TiTaGe2Si2 in F222, +1.5% shear strain between [010] and [001] | DFT-PBE | calculated energy gap 0.00 eV
Ba<sub>2</sub>ZrSnO<sub>6</sub> in P4/mmm | DFT-r2SCAN | calculated energy gap 2.95 eV; vs lab value: BaZr0.5Sn0.5O3 (alloy, Pm-3m): band gap 4.2 eV (UV-vis diffuse reflectance at room temperature)
NbWMo<sub>2</sub>S<sub>5</sub>Se<sub>3</sub>, nanosheet, both in-plane lattice constants changed by -1% | DFT-PBE | calculated energy gap 0.00 eV
IrPd<sub>3</sub> in P-6m2, lattice parameters set to IrRh<sub>3</sub> values | LAK | calculated energy gap 0.00 eV
ordered BaCl<sub>0.4</sub>Br<sub>1.6</sub> in P4/n | HSE06@PBE | calculated energy gap 5.54 eV
beta-Si<sub>3</sub>N<sub>4</sub> in P6<sub>3</sub>/m | HSE06@PBE | calculated energy gap 5.72 eV; vs lab value: Si3N4 (amorphous): band gap 5.0 eV (298 K)
WNBr in P-6m2 | DFT-r2SCAN | calculated energy gap 0.00 eV
h-BN, P = 1.5 GPa | GW (G0W0 from PBEsol) | calculated energy gap 4.86 eV; vs lab value: BN (hexagonal, P63/mmc) at ambient pressure: band gap 6.4 eV (approximate)
ordered GaP<sub>0.75</sub>As<sub>0.25</sub> in Amm2, +2.25% axial strain along [100] at fixed cross-section | HSE06@PBE | calculated energy gap 1.94 eV; vs lab value: GaP0.75As0.25 (alloy, F-43m): band gap 2.12 eV (300 K, indirect, single-crystal epitaxial film, optical measurement)
PbSnC2 in P3m1 | DFT-HSE06 | calculated energy gap 0.46 eV
β-NiZn in Pm-3m | DFT-r2SCAN | calculated energy gap 0.00 eV
MgZnO2 in R3m, +2.4% uniaxial strain along [11-20] | DFT-PBE | calculated energy gap 1.56 eV; vs lab value: MgZnO2 (alloy, P63mc): band gap 4.5 eV (film)